DFT results

When FeCoPd6 (P4/mmm, no. 123) is calculated with DFT (r2SCAN), the V/N is 14.3 Å^3/atom. We ran DFT (r2SCAN) on Lu3O4At (P4/mmm, no. 123) and found that its V/N is 17.5 Å^3/atom. We ran DFT-PBEsol on Mn5Rh (P4/mmm, no. 123) and found that its V/N is 11.6 Å^3/atom. We ran DFT-PBEsol on NbMoNi2Co4 (Cmmm, no. 65) and found that its V/N is 11.5 Å^3/atom. When LaB6 (Pm-3m, no. 221) is calculated with DFT (LDA), the V/N is 9.9 Å^3/atom. Measurements on it find a volume of 10.26 Å³/atom (diffraction). We ran r²SCAN+D3(BJ)-ATM on C4H6N4O3S2 (P-1, no. 2) (under an applied pressure of 3 GPa) and found that its V/N is 9.3 Å^3/atom. In the lab, C4H6N4O3S2 (P-1) at ambient pressure shows a volume of 10.81 Å³/atom (100 K, diffraction). We ran PET-MAD-S 1.6 (machine-learned potential) on In7AlAs2Sb6 (Pm) and found that its V/N is 32.5 Å^3/atom. When BaPtO3 (P63/mmc) is calculated with PET-OMAD-S (machine-learned potential), the V/N is 15.1 Å^3/atom. We ran SG4 on InAl2GaSb3As (Pm, no. 6) ((001) in-plane biaxial strain of +2%) and found that its V/N is 29.2 Å^3/atom. When InAlS2Se (Cmc21) (+3% biaxial strain in the (010) plane) is calculated with rev-vdW-DF2, the V/N is 24.4 Å^3/atom. We ran rev-vdW-DF2 on VTiTaB3 (Imm2, no. 44) and found that its V/N is 11.1 Å^3/atom. We ran DFT-PBEsol on Co7Pt (Fm-3m, no. 225) ((001) in-plane biaxial strain of +3%) and found that its V/N is 11.4 Å^3/atom. We ran HSE06+D3(BJ) on Hf2VS2Se4 (P-3m1, no. 164) (under uniaxial strain of +0.8% in the [0001] direction) and found that its V/N is 21.6 Å^3/atom. When CrCdO6I (P-31m, no. 162) is calculated with PET-OMat-S (machine-learned potential), the V/N is 13.2 Å^3/atom. When KLuS2 (P63/mmc) is calculated with hybrid DFT (HSE06), the V/N is 25.0 Å^3/atom. In experiments on KLuS2 (R-3m), the volume is 24.61 Å³/atom (301 K, diffraction). When NbCrPt6 (P4/mmm, no. 123) is calculated with DFT-PBEsol, the V/N is 15.0 Å^3/atom.